Simulation summary

HSE06 gives RhCo<sub>3</sub>Ni<sub>2</sub>Al<sub>6</sub> (#139) a theoretical band gap E<sub>g</sub> of 0.00 eV.

r²SCAN+D3(BJ) predicts that SeS (P1) (at 3 GPa) (remark: doubtful) has a hole effective mass (harmonic mean over directions) of 0.346 m_e.

PBEsol predicts that In<sub>5</sub>GaAs<sub>2</sub>Sb<sub>4</sub> (#6) (+1% uniaxial strain along [010]) has a N(E) within ~0.4 eV of E<sub>F</sub> of 0.473 states/eV per atom, an elastic strain energy of 0.540 meV/atom and a longitudinal stress in uniaxial tension (+) or compression (−) of 0.667 GPa.

r²SCAN predicts that Ga<sub>2</sub>Al<sub>2</sub>NAs<sub>3</sub> (#115) (on the lattice of In2Al2NAs3) has a theoretical band gap E<sub>g</sub> of 0.42 eV.

r²SCAN gives CoFe<sub>3</sub>Ni<sub>4</sub> (#123) a N(E) within ~0.2 eV of E<sub>F</sub> of 0.636 states/eV per atom, a spin polarization near E<sub>F</sub> of -59.15 % and a maximum local spin moment of 2.915 Bohr magnetons.

PBEsol predicts that InGa<sub>2</sub>Se<sub>4</sub> (#111) (+2.4% biaxial strain in the (100) plane, other dimensions held) (remark: doubtful) has an elastic strain energy of 5.160 meV/atom.

PBEsol predicts that Bi2Si3O9 (P63/m) (at 4 GPa) has an electron effective mass m* of 0.95 m_e.

r²SCAN predicts that Sc<sub>2</sub>MnRh<sub>3</sub> (#65) has a total magnetic moment per atom of 0.75 μ_B/atom.

PET-OMat-S (machine-learned potential) gives Y<sub>3</sub>Ni<sub>3</sub>Mg<sub>2</sub>N<sub>2</sub> (#166) a V/N of 16.9 Å3/atom.

rVV10 gives LiTlO (#186) (remark: doubtful) a hole effective mass (harmonic mean over directions) of 1.743 m_e.

r²SCAN gives MnP-type iridium monosilicide (+1.5% uniaxial strain along [010]) a N(E) within ~0.2 eV of E<sub>F</sub> of 0.450 states/eV per atom, an elastic strain energy of 1.003 meV/atom and a longitudinal stress in uniaxial tension (+) or compression (−) of 1.475 GPa.

PBEsol gives Sr<sub>2</sub>Ti<sub>2</sub>Bi<sub>2</sub>OF<sub>2</sub> (#139) a formation enthalpy of -2.19 eV per atom.

r²SCAN gives uranium nitride chloride (#129) (+3% uniaxial strain along [001], other dimensions held) a total magnetic moment per atom of 0.67 μ_B/atom.

r²SCAN predicts that Cd4Sb2Te (I4/mmm) has a N(E) within ~0.2 eV of E<sub>F</sub> of 0.574 states/eV per atom.

PET-MAD-S 1.6 (machine-learned potential) predicts that Nb<sub>2</sub>TaSiGe<sub>5</sub> (#5) has a V/N of 15.8 Å3/atom.

EAM (force field) predicts that Ti5Co4Al (P4/mmm) (remark: doubtful: it relaxed to a cell whose proportions differ from the given one's by over 8%) has a bulk modulus of 119 GPa.

PBEsol+D3 predicts that RbZnInCl<sub>6</sub> (#149) has a V/N of 28.3 Å3/atom.

GLLB-SC predicts that Pb<sub>4</sub>SbBr<sub>5</sub> (#12) has an electron effective mass m* of 0.24 m_e.

PET-MAD-S 1.6 (machine-learned potential) predicts that Nb4Pt2In5 (P2/m) has a formation enthalpy of -0.29 eV per atom.

LDA gives TiVB2 (Pmc21) (at 15 GPa) a N(E) within ~0.2 eV of E<sub>F</sub> of 0.415 states/eV per atom.

LDA predicts that a sheet of Ge4Se3Te has a hole effective mass (harmonic mean over directions) of 0.115 m_e.

BLYP+D3 predicts that CClN (#107) (at 4.5 GPa) has a V/N of 18.0 Å3/atom. As measured, CClN (Pmmn) at ambient pressure has a volume of 21.63 Å³/atom (diffraction).

Hartree-Fock gives C<sub>12</sub>H<sub>24</sub>MnN<sub>6</sub>O<sub>2</sub>S<sub>4</sub> (#14) a maximum local spin moment of 4.584 Bohr magnetons.

HISS+SOC gives TlZn<sub>2</sub>I<sub>5</sub> (#5) a theoretical direct band gap of 3.816 eV and a hole effective mass (harmonic mean over directions) of 1.206 m_e.

HSE06 gives cubic CaTiO3 (Pm-3m) (remark: doubtful: it includes the strain energy of another functional's geometry) a formation enthalpy of -3.27 eV per atom. Measurements on CaTiO3 (Pnma) find a formation enthalpy of -1661 kJ/mol (298 K, Kubaschewski's thermochemical tables).

PBEsol gives ordered Mg<sub>0.4</sub>Hg<sub>0.6</sub>Se (#119) (on the lattice of Mg2Hg3S5) a median energy of optical transitions of 4.541 eV.

r²SCAN+rVV10 predicts that Li2GeCl4 (I4/mmm) has a V/N of 24.6 Å3/atom.

r²SCAN+D3(BJ)-ATM gives V<sub>2</sub>Sn (#63) (remark: doubtful: the cells may differ in a second way, such as a distortion that only some of them made, so their differences needn't come from the stated change) a formation enthalpy of -0.05 eV per atom.

PET-OMat-S (machine-learned potential) gives Ru<sub>4</sub>CoPt<sub>3</sub>Al<sub>8</sub> (#139) a G<sub>VRH</sub> of 105.8 GPa, a polycrystalline Young's modulus (Hill) of 267.9 GPa, an elastic stiffness constant C<sub>11</sub> of 328.2 GPa, an elastic stiffness constant C<sub>12</sub> of 117.4 GPa, an elastic stiffness constant C<sub>13</sub> of 134.4 GPa and an elastic stiffness constant C<sub>33</sub> of 287.1 GPa.

PET-OMat-S (machine-learned potential) gives Sc<sub>2</sub>OsAu (#123) a G<sub>VRH</sub> of 53.98 GPa, a polycrystalline Young's modulus (Hill) of 140.9 GPa, an elastic stiffness constant C<sub>11</sub> of 220.2 GPa, an elastic stiffness constant C<sub>12</sub> of 78.61 GPa, an elastic stiffness constant C<sub>13</sub> of 89.28 GPa and an elastic stiffness constant C<sub>33</sub> of 145.4 GPa.

rigid-ion Morse (force field) gives Zr3TiO8 (I-42m) (+0.8% biaxial strain in the (001) plane) a V/N of 11.3 Å3/atom.

WC gives ordered Sn<sub>0.5</sub>Si<sub>0.5</sub>O<sub>2</sub> (#91) (remark: doubtful: it includes the strain energy of another functional's geometry) a formation enthalpy of -1.95 eV per atom.